DFT (PBE) gives wurtzite MgTe (space group P63mc) (+1.5% biaxial strain in the (0001) plane) an atomic volume of 35.1 A^3/atom. As measured, unstrained MgTe (P63mc) has a volume of 32.42 Å³/atom (diffraction).
DFT (PBE) gives tetragonal YAu₂Si₂ (space group I4/mmm) an atomic volume of 18.7 A^3/atom.